[PBEsol] In2AlPSb2 (Cm, #8), at 2 GPa: min. optical phonon freq. at Γ (imag. as negative) = 42.15 cm^-1
[CHGNet 0.3.0 (machine-learned potential)] Hf3ZrTi2Au3Cu3 (Cmm2, #35), uniaxial [001] strain of +1.2% (remark: without LO-TO splitting): top zone-centre optical mode = 182 cm^-1
[LDA] CoPS (Pmn21, #31): V/N = 12.8 Å³/atom
[PBEsol] CuGeP2 (I-42d), +2% biaxial strain in the (001) plane: min. optical phonon freq. at Γ (imag. as negative) = 97.26 cm^-1
[HSE06] Cd2Mn3SSe4 (R3m, #160), lattice parameters set to Cd2Zn3SSe4 values: net magnetization = 1.50 μB per atom
[HSE06] Y5Ag (P4/mmm, #123): electronic density of states near the Fermi level (within about 0.2 eV) = 1.311 states/eV per atom
[r²SCAN] SnSi2 (Imma), at 0.5 GPa: V/N = 24.1 Å³/atom
[LDA] V4Au3 (P6/mmm, #191): electronic density of states near the Fermi level (within about 0.4 eV) = 1.334 states/eV per atom
[PBEsol] YNbN2 (P63/mmc, #194), under biaxial strain of +1.5% in the (0001) plane (remark: without LO-TO splitting): top zone-centre optical mode = 656 cm^-1
[AFQMC] RbLiMgSe2 (I-4m2, #119): crystal binding energy relative to isolated atoms = 3.356 eV atom⁻¹
[AM05] BeZn3S3Se (R3m): enthalpy of formation = -0.74 eV atom⁻¹
[LDA] LiAgGa2S4 (I-42m, #121), under biaxial strain of +1.2% in the (001) plane: E(ε) − E(0) = 1.504 meV atom⁻¹, ⟨σ∥⟩ (tension positive) = 1.004 GPa
[PBEsol] CuAuSn (I4mm, #107) (remark: doubtful: the k-mesh, or the interpolation on it, may be too coarse): electronic density of states near the Fermi level (within about 0.2 eV) = 0.300 states/eV per atom, avg. Fermi velocity vF = 10.14 10⁵ m/s
[PET-OMAD-S (machine-learned potential)] Ti2BP (P63/mmc): V/N = 13.1 Å³/atom
[BEEF-vdW] Ta2Ru3IrAl2 (P4mm, #99): enthalpy of formation = -0.66 eV atom⁻¹
[HSE06] ZnO, under biaxial strain of -2.4% in the (10-10) plane (remark: without LO-TO splitting): top zone-centre optical mode = 558 cm^-1 [experimental value: ZnO (P63mc): highest zone-centre phonon = 552 cm⁻¹ (the silent B1 mode, at 10 K, by inelastic neutron scattering, on a single crystal)]
[HSE06] Ti3ZnC (Pm-3m): min. optical phonon freq. at Γ (imag. as negative) = 169.5 cm^-1
[r²SCAN] Mg2B3 (C2/m, #12): electronic density of states near the Fermi level (within about 0.4 eV) = 0.388 states/eV per atom, maximum phonon frequency at Γ (simulation cell) = 1340 cm^-1
[HSE06] Zr2CdC (P63/mmc, #194) (remark: doubtful: it includes the strain energy of another functional's geometry): enthalpy of formation = -0.66 eV atom⁻¹
[r²SCAN] TaRuIrRh (Pmmm, #47), lattice parameters set to TaRuIrCo values: average nearest-neighbour interatomic distance = 2.673 Å, Rh-site bond length averaged over the 12 nearest neighbours = 2.689 Å
[PBEsol] KZrF5 (Immm, #71): enthalpy of formation = -3.53 eV atom⁻¹
[r2SCAN+SOC] Cu3Au-type Pt3Sn, under biaxial strain of -2% in the (001) plane: V/N = 16.0 Å³/atom [experimental value: unstrained Pt3Sn (Pm-3m): volume = 16.00 Å³/atom (diffraction)]
[PBEsol] PtCoZnGa (F-43m, #216) (remark: not the ground state): net magnetization = 0.11 μB per atom
[PBEsol] Ti3InGa2 (P4/mmm, #123): V/N = 16.2 Å³/atom
[r²SCAN] TiWPt6 (P-6m2): phonon-limited basal-plane resistivity at room temperature = 32.94 μΩ·cm, c-axis ρe-ph at room temperature = 41.10 μΩ·cm, λe-ph = 0.293, electronic mean free path ℓ at room temperature = 7.186 nm
[PBEsol] Ag2CuIn (I4/mmm, #139), lattice parameters set to Pd2CuIn values: theoretical energy gap = 0.00 eV
[HSE06] CsZnI3 (Cmc21, #36), at 1.5 GPa: theoretical smallest direct gap = 4.015 eV
[PET-OMAD-S (machine-learned potential)] NaIrSSe (R3m, #160): Hill shear modulus = 29.49 GPa, Hill Young's modulus EH = 76.82 GPa, elastic tensor component C11 = 145.0 GPa, elastic tensor component C12 = 49.57 GPa, elastic tensor component C13 = 17.66 GPa, elastic tensor component C33 = 129.2 GPa
[HSEsol] Ag2TlPO4 (I-42m): elastic tensor component C44 = -7.85 GPa
[HSE06] CdZn3S3Te (Cm, #8), uniaxial [100] strain of +3%: theoretical smallest direct gap = 1.084 eV, E(ε) − E(0) = 4.462 meV atom⁻¹, uniaxial stress (tension positive) = 2.053 GPa
[PET-OMat-S (machine-learned potential)] BaRhInSn (R3m): min. optical phonon freq. at Γ (imag. as negative) = 70.91 cm^-1
[r2SCAN+D4] LiSr2CuO4 (P4/mmm): V/N = 13.0 Å³/atom